Ca$_{2}$ZnO$_{3}$ (Cmc2$_{1}$); r2SCAN; atomic volume 14.7 Å3/atom
Pt$_{2}$TiSi (P6$_{3}$/mmc); r2SCAN; atomic volume 15.4 Å3/atom
ScGa$_{7}$Al$_{24}$N$_{32}$ (Cm); r2SCANh; atomic volume 10.7 Å3/atom
cubic CdSe (F$\bar{4}$3m); PBEsol; atomic volume 28.1 Å3/atom; vs measured: CdSe (P63mc): volume 28.05 Å³/atom (diffraction)
SmCoAsO (P4/nmm); r2SCAN; atomic volume 16.0 Å3/atom
InSn$_{4}$Bi (C2/m); r2SCAN; atomic volume 28.4 Å3/atom
Au$_{2}$O$_{3}$ (Fdd2); r2SCAN; atomic volume 13.3 Å3/atom; vs measured: volume 12.95 Å³/atom (diffraction)
PdCrSbO$_{6}$ (P4$_{2}$nm); r2SCAN; atomic volume 10.7 Å3/atom
Hf6Zn6N (Fd-3m); r2SCAN; atomic volume 16.2 Å3/atom
Ti$_{2}$VO$_{5}$ (C2/c); HSE06; atomic volume 10.6 Å3/atom
LiSr8Mn15Sb16 (Cm); r2SCAN+rVV10; atomic volume 27.8 Å3/atom
TaV$_{2}$C$_{2}$ (P$\bar{3}$m1), non-spin-polarized; r2SCAN; atomic volume 11.2 Å3/atom
Zr$_{22}$InSb (P$\bar{6}$m2), non-spin-polarized; r2SCAN; atomic volume 23.1 Å3/atom
La$_{4}$Ru (I4$_{1}$/amd); r2SCAN+rVV10; atomic volume 33.7 Å3/atom
Bi7VSb24Se48 (Cm); r2SCAN+rVV10; atomic volume 28.3 Å3/atom
PdCdSb (F$\bar{4}$3m); r2SCAN; atomic volume 21.9 Å3/atom